Simulation summary

BLYP run on P2Se5 (space group P21/c, No. 14) (remark: it relaxed far from the starting structure) finished: volume = 164 Å³/atom; vs experimental value: volume = 26.97 Å³/atom (295 K, diffraction)